DFT results

compound & symmetry & case & method & remark & ionization potential [eV] & experiment \\
\hline
Sr2TeBr2 & #166 & 2D sheet, 2 layers & r2SCAN+D3(BJ) & - & 6.12 & - \\
3R-WS2 & - & 2D sheet, 2 layers & r2SCAN+rVV10 & doubtful & 5.53 & WS2 (R3m): ionisation energy = 5.74 eV (film, 1 layer) \\
(11-20)-oriented NaYTl2Cl6 surface & #148 & 15.0 Å film & SOGGA & - & 6.83 & - \\
(110)-oriented L-Mg2NF surface & - & 7.4 Å film & HSE06 & - & 4.76 & - \\
Sc2S2Te & Immm & (010) surface, 5.1 Å film & LDA & - & 5.86 & - \\
(010)-oriented ordered CdS0.75Te0.25 surface & #8 & 4.2 Å film & r2SCAN & - & 6.19 & - \\
CsHg2InSe4 & I222 & (100) surface, 13.7 Å film & SOGGA & - & 5.26 & - \\
Sb2S3 & P-1 & sheet, 2 layers & MVS & - & 5.95 & - \\